At the r2SCAN level, Ba2SmSbO6 in Fm-3m (remark: has imaginary modes) shows a high-frequency dielectric constant of 3.99, a refractive index n of 2.00, a double refraction of 0.000, a normal-incidence reflectivity from ε_∞ of 0.111, an electronic polarizability volume of 18.5 Å³ per formula unit and a highest infrared-active longitudinal optical mode frequency of 716 cm⁻¹.

At the r2SCAN level, MgZrPt2Sb2 in I-42d shows a highest infrared-active longitudinal optical mode frequency of 244 cm⁻¹.

According to r2SCAN+rVV10, trigonal Ac2GeCl2 in P-3m1 (absolute temperature 600 K) has a lattice thermal conductivity along the a axis of 1.5 W/(m K), a lattice contribution to the b-axis thermal conductivity of 1.5 W/(m K) and a lattice thermal conductivity κ_l in the c direction of 0.97 W/(m K).

At the r2SCAN+U level, NiPtO4 in Cmmm (at 300 K) shows a lattice thermal conductivity of 49 W/(m K), a lattice contribution to thermal conductivity in the isotopically pure limit of 50 W/(m K), a lattice thermal conductivity of a polycrystal with 100 nm grains of 25 W/(m K), a lattice component of thermal diffusivity of 17 mm²/s, an isochoric volumetric heat capacity of 2.89 MJ/(m³ K) and a heat-capacity-weighted anharmonic phonon linewidth as a percentage of frequency of 0.58.

At the r2SCAN+rVV10 level, hexagonal CdTe in P6422 (absolute temperature 300 K) shows a lattice thermal conductivity along the a axis of 1.2 W/(m K), a lattice contribution to the b-axis thermal conductivity of 1.2 W/(m K) and a lattice thermal conductivity κ_l in the c direction of 1.4 W/(m K). Experiment gives CdTe (F-43m) a thermal conductivity of 7.5 W/(m K) (300 K). Experiment gives CdTe (sphalerite, F-43m) a thermal conductivity of 5.85 W/(m K) (300 K).

At the r2SCAN + SOC level, orthorhombic Sr4(CN2)N2 in Pnma (remark: The undoped crystal's own electrons and holes change the coefficient by 10 μV/K or more up to 10¹⁸ per cm³ at 900 K, and the second set's often at heavier doping and lower temperature too. Those values hang on the gap, and on giving electrons and holes the same relaxation time. r2SCAN usually makes a gap too narrow. HSE06 gives these bands a gap of 2.14 eV; The holes are so heavy that they may hop rather than move in bands, which the calculation assumes) shows a Seebeck coefficient S_a of the undoped material at 900 K of -708 μV/K, a b-axis Seebeck coefficient α_b (undoped, T = 900 K) of -840 μV/K and an undoped thermopower at 900 K with ∇T along c of -835 μV/K.

According to r2SCAN, Sc2Se3 in C2/m (at 600 K) has a cubic anharmonicity of the forces at classical thermal amplitudes as a percentage of the harmonic term of 25, a four-phonon percentage of the total scattering rate of heat-carrying phonons of 8 and a percent of lattice heat conduction due to interband phonon tunneling of 11.

At the r2SCAN+U and HSE06 level, FeZrF6 in P-1 shows a band center of the strongest IR absorption of 500 cm⁻¹, an integrated intensity of the strongest infrared absorption band of 760 km/mol, a ΣI_IR of 2959 km/mol and a highest infrared-active longitudinal optical mode frequency of 644 cm⁻¹.

According to r2SCAN, tetragonal Hf2Ge in I4/mcm has an electron-phonon resistivity at 300 K of 23 uOhm cm. In the lab, it shows a resistivity of 40 μΩ cm (polycrystal, 293 K, four-probe).

At the PBEsol + SOC level, hexagonal HfTa2 in P63/mmc shows a plasma frequency of 2.9 eV, an rms electron speed at E_F of 0.21 ×10⁶ m/s, a DOS at E_F summed over both spin channels of 1.38 per eV per atom, a λ of 0.70, a λ_tr of 0.71 and a phonon energy ħω where cumulative λ_tr(ω) reaches λ_tr/2 of 12 meV.

At the r2SCAN level, monoclinic Na2ZnB6O11 in C2/c shows a mean vibrational wavenumber of the Na sublattice of 168 cm⁻¹, a mean vibrational wavenumber of the Zn sublattice of 174 cm⁻¹, a mean vibrational wavenumber of the B sublattice of 906 cm⁻¹ and a mean vibrational wavenumber of the O sublattice of 564 cm⁻¹.

At the HSE06 + SOC level, holes in triclinic Mg(H2PO4)2·4H2O in P-1 (remark: The holes are so heavy that they may hop rather than move in bands, which the calculation assumes) shows a Seebeck coefficient S at T = 900 K and doping concentration 1e+18 cm⁻³ of 809 μV/K, a Seebeck coefficient S at T = 900 K and doping concentration 1e+19 cm⁻³ of 610 μV/K, a Seebeck coefficient S at T = 900 K and doping concentration 1e+20 cm⁻³ of 412 μV/K and a Seebeck coefficient S at T = 900 K and doping concentration 1e+21 cm⁻³ of 215 μV/K.

According to r2SCAN+U, cubic Be3Mn4Si3O12S in P-43n has a √⟨u²⟩ per Cartesian component for Be at 298 K of 0.078 angstrom, a √⟨u²⟩ per Cartesian component for Mn at 298 K of 0.086 angstrom, a √⟨u²⟩ per Cartesian component for Si at 298 K of 0.067 angstrom, a √⟨u²⟩ per Cartesian component for O at 298 K of 0.085 angstrom and a √⟨u²⟩ per Cartesian component for S at 298 K of 0.090 angstrom.

According to r2SCAN, monoclinic Zn2Ge2AsP3 in C2 (absolute temperature 300 K) has a frequency at which the normalised accumulated lattice thermal conductivity reaches 50% of 49 cm⁻¹ and a frequency at which the normalised accumulated lattice thermal conductivity reaches 90% of 102 cm⁻¹.

According to r2SCAN+rVV10, monoclinic SiSeS in P21/c (absolute temperature 300 K) has a phonon thermal conductivity in the a direction inside one 100 nm grain of 0.92 W/(m K), a single-grain lattice thermal conductivity κ_l (b axis, 100 nm grain) of 2.4 W/(m K) and an intragrain lattice thermal conductivity along c for a grain size of 100 nm of 4.3 W/(m K).

At the r2SCAN level, Ga3AlN4 in Pm shows a mean α_L (100 K) of 0.6 ppm/K, a mean α_L (200 K) of 2.2 ppm/K, a mean α_L (300 K) of 3.6 ppm/K, a mean α_L (400 K) of 4.5 ppm/K, a mean α_L (500 K) of 5.0 ppm/K and a mean α_L (700 K) of 5.5 ppm/K.